Mo2CrPtN in #123; DFT-LDA; net moment: 0.00 μB per atom
Sc2Cr2CSi2 in #12, at 4 GPa; r2SCAN meta-GGA; longest distance from Cr to its first shell of neighbours: 1.867 Å; change in volume: -2.418 %
NiSeO4 in Cmcm; optPBE-vdW (remark: not the ground state); volume: 12.0 Å³ per atom [observed: volume 11.58 Å³/atom (diffraction)]
wadsleyite (magnesium orthosilicate), +1.2% (001) biaxial strain; DFT (PBEsol); mean electron mass: 0.38 electron masses
Te2Se in #164; rev-vdW-DF2; energy of formation: 0.02 eV per atom
CAl4I6O in R3m; DFT-LDA; mean electron mass: 0.73 electron masses
Ba2AlNbO6 (barium aluminum niobate) in #225; SevenNet-l3i5+D3(BJ) (machine-learned potential); bulk modulus: 166 GPa
Mn3Fe2Co2 in #69, +0.8% [001] uniaxial strain; PET-OMat-S (machine-learned potential); volume: 11.3 Å³ per atom
HgZn4S3Se2 in #44; HSE06 hybrid DFT; volume: 22.3 Å³ per atom
CsKReBr6 in #216; DFT (PBEsol) (remark: not the ground state); Poisson's ratio (Hill average): 0.274; longitudinal speed of sound in a polycrystal: 2.107 km/s; transverse speed of sound in a polycrystal: 1.175 km/s; elastic Debye temperature: 122.6 K
Sr2Ni2SnSi3 in #8, -0.75% [100] uniaxial strain; MACE-MPA-0 (machine-learned potential); energy relative to the unstrained cell: 0.362 meV/atom; uniaxial stress, positive in tension: -0.773 GPa
C14H12Br4 in #2, at 1 GPa; DFT-LDA; hole mass (harmonic mean over directions): 1.627 m_e
GaBr2I in #12; MACE-MPA-0+D3(BJ) (machine-learned potential); shear modulus (Hill average): 9.57 GPa; Young's modulus (Hill average): 24.25 GPa; Poisson's ratio (Hill average): 0.267
Cu2CdGeS4 (copper cadmium germanium sulfide) in #39; PET-MAD-S 1.6 (machine-learned potential); shear modulus (Hill average): 26.52 GPa; Young's modulus (Hill average): 70.69 GPa; highest zone-centre vibration of the computed cell: 360.3 cm⁻¹; energy relative to the I-42m order: 23.71 meV/atom; Poisson's ratio (Hill average): 0.333; longitudinal speed of sound in a polycrystal: 4.792 km/s
HfTiGe2O8 in I-4; PBEsol+DMFT; largest lasting moment of a d shell in the paramagnet: 0.000 μB; largest instantaneous moment of a d shell: 1.149 μB
Fe4Co3Ni in Pmmm; SCAN; net moment: 2.27 μB per atom